Simulation summary

At the r2SCAN+rVV10 level, NaBaCu2Sb2 (space group P-3m1) shows a formation energy per atom of -0.51 eV per atom. At the r²SCAN level, PtCuAs (space group C2/m) shows a bulk modulus of 132 GPa. According to r²SCAN, Ca2AgCuO4 (space group Cmce) has a calculated density of 5.14 g/cm^3, a formation energy with respect to competing phases of 18 meV atom⁻¹ and a cohesion energy of 4.66 eV per atom. According to r²SCAN, Ba2Zn2BrF7 (space group P21/m) has a net spin moment of 0.00 μB per atom. At the r2SCAN+rVV10 level, B2 ScCu (space group Pm-3m) shows a shear modulus μ of 46 GPa and a modulus of elasticity in tension of 119 GPa. According to GGA-PBEsol, KCaLa(O2)F4 (space group Cm) has a net spin moment of 0.00 μB per atom. At the r2SCAN+U level, the (110) surface of Bi2MnTiO6 (space group Pc) shows a γ_surf of 0.86 J/m^2. According to r²SCAN, MgTi4GeN4 (space group P63/mmc) has a volume per atom of 10.8 Å^3/atom. According to linear response in r2SCAN, SrTc2Ge2 (space group Imma) has an electron-phonon coupling constant λ of 0.49. According to HSE06, (OF2)(SF6) (space group P1) has a calculated E_gap of 6.30 eV. According to vdW-DF-cx, YGaC (space group Cmcm) has a volume per atom of 15.7 Å^3/atom. At the r2SCAN+rVV10 level, NaSc3S4 (space group P63mc) shows a net spin moment of 0.00 μB per atom. At the r2SCAN, from the optical spectrum level, RuIr3O8 (space group Immm) shows a conduction-electron plasma energy of 3.04 eV. At the Boltzmann equation in PET-MAD, on a structure that the potential relaxed and DFT didn't level, Ba3Lu2Sc2O9 (space group R-3) (temperature: 300) shows a directionally averaged lattice contribution to the thermal conductivity at 300 K (MLFF + BTE) of 2.17 W m-1 K-1, a κL along the highest-κL direction (BTE, MLIP, 300 K) of 2.49 W m-1 K-1, a phonon thermal conductivity κph in the direction where it is lowest, from the Boltzmann equation with an ML potential at 300 K of 2.01 W m-1 K-1, a lattice thermal conductivity anisotropy ratio κ_max/κ_min at 300 K (BTE, machine-learned potential) of 1.24, an orientation-averaged phonon thermal conductivity at 300 K excluding phonon-isotope scattering (BTE with MLIP force constants) of 2.18 W m-1 K-1 and a mode-averaged relative phonon linewidth ⟨Γ/ω⟩ (MLFF + BTE, 300 K) of 3.71 %. At the r²SCAN level, WBe2 (space group P63/mmc) shows a shear modulus μ of 193 GPa and a modulus of elasticity in tension of 452 GPa. At the G0W0 from r2SCAN level, MgCu6Ga6 (space group Immm) (start: r²SCAN) shows an excited-electron lifetime at 2 eV from one-shot GW of 17.5 fs, a G0W0 electron inelastic mean free path at 2 eV of 14.1 nm, a G0W0 hole lifetime at 2 eV of 13.5 fs, a hole IMFP at 2 eV (G0W0) of 7.4 nm and a G0W0 electron inelastic mean free path at 5 eV of 3.4 nm. At the r²SCAN level, the (1-10) surface of CuAl3SiAs4Te (space group P1) shows a γ_surf of 0.80 J/m^2. At the r2SCAN, for the best-conducting or the mean polarisation level, CuAl4 (space group P4/nmm) shows a lowest plasmon energy (best-conducting or mean polarization) of 16.09 eV. At the r2SCAN+rVV10 level, CaPb4Se5 (space group P4/nmm) shows a bulk modulus of 54 GPa. According to r²SCAN, antiperovskite Co3SnC (space group Pm-3m) has a maximum local magnetic moment of 0.97 μB, a μ0M of 0.60 T, a modulus of the electron spin polarization P(EF) of 43 % and an energy change from FM to the most stable non-FM ordering of 46 meV per magnetic atom. At the r²SCAN level, wurtzite MgS shows a calculated density of 2.06 g/cm^3, a formation energy with respect to competing phases of 23 meV atom⁻¹ and a cohesion energy of 3.99 eV per atom. Experimentally, MgS (Fm-3m) has a density of 2.68 g/cm³ (pycnometry) and a cohesive energy of 4.04 eV per atom (with the zero-point energy taken out). At the r2SCAN+rVV10 level, Ba2SnO2S2 (space group I4/mmm) shows a m*_DOS,e of 0.30 m₀, a hole DOS mass of 2.94 m₀, a minimum CB to CB+1 separation ΔE_min around the CBM of 2.77 eV, an effective electron mass mn* in the direction of lowest mass of 0.17 m₀, an electron effective mass in the heaviest direction of 0.41 m₀ and an abs(Ec↑ − Ec↓) of 0.00 eV. According to r²SCAN, a (201)-oriented Ti2ReB2 surface (space group P4/mbm) has a workfunction of 4.51 eV. At the r²SCAN level, the (201) surface of RuTe2 (space group Pa-3) shows a γ_surf of 1.17 J/m^2.